First-principles data

Measurements on K2O3Pb (P63/mcm) find a volume of 15.87 Å³/atom (diffraction). Calculations on K₂O₃Pb (space group Cmc2₁) with PET-OMat-S (machine-learned potential) yield a volume of 19.5 Å^3/atom.

With PET-OMat-S (machine-learned potential), we obtain for MoPd6Al (space group P4/mmm) a shear modulus (VRH average) of 74.49 GPa, an E_Hill of 194.8 GPa, a C11 of 246.5 GPa, a C12 of 129.1 GPa, a C13 of 131.9 GPa and a C33 of 238.6 GPa.

With r2SCAN, we obtain for HgK₂S₃SeSi (space group Cm) a calculated Eg of 1.35 eV.

Calculations on Mg2ZnCd3O6 (space group P1) with r2SCAN (remark: doubtful) yield a static dielectric constant of 8.5.

With HSE06, we obtain for CuPS (space group Pmn2₁) a volume of 16.2 Å^3/atom.

Calculations on Pt7Al (space group Fm-3m) with PET-MAD-S 1.6 (machine-learned potential) yield an E_form of -0.35 eV per atom.

Calculations on CsLi₂Sb (space group R3̄m) with PBEsol+D3(BJ) yield a lowest zone-centre optic mode frequency (negative when imaginary) of 44.03 cm^-1.

Calculations on GaIn₂N₄Sc (space group Cm) with HSE06 yield a lowest zone-centre optic mode frequency (negative when imaginary) of 99.46 cm^-1.